PrPd6In6 (P6/mmm)
functional: r²SCAN+rVV10
formation enthalpy: -0.61 eV/atom

Ca3Y2Ti3O12 (Ia-3d)
functional: HSE06
calculated E_g^dir: 5.67 eV

LaNiC2 (Cc)
functional: PBEsol
electron-phonon resistivity at room temperature along the direction of highest conductivity: 65.99 μΩ cm
ratio of the resistivity along the least conductive direction to that along the most conductive: 2.37
ρ_ph(77 K) from Ziman's resistivity formula: 9.24 μΩ cm
phonon-limited temperature coefficient of resistivity α (300 K): 0.426 % per K
τ_Drude(300 K): 11.1 fs
PBEsol plasma energy: 2.08 eV

InPb (R-3m)
functional: r2SCAN
r2SCAN logarithmically averaged phonon energy ħω_log: 4.1 meV
clean-limit London penetration depth (r2SCAN): 38 nm
intrinsic coherence length ξ_0 from r²SCAN: 87 nm
relative width of the superconducting gap distribution on the Fermi surface (r2SCAN functional): 28 %
twice the first moment of the Eliashberg function α²F(ω) in r2SCAN: 49 meV²

NaVO3 (sodium trioxovanadate(V)) (R3c)
functional: r2SCAN
net spin moment: 0.00 μB/atom

KSnSbAs2 (R3m)
functional: HSE06
formation enthalpy: -0.28 eV/atom

NaMo6S8 (R-3)
functional: r²SCAN, from the Fermi surface
average unscreened plasma frequency: 1.80 eV

1T-Nb2CS2
functional: r²SCAN+rVV10
V/N: 16.1 Å³ per atom
measured: volume 15.82 Å³/atom (diffraction)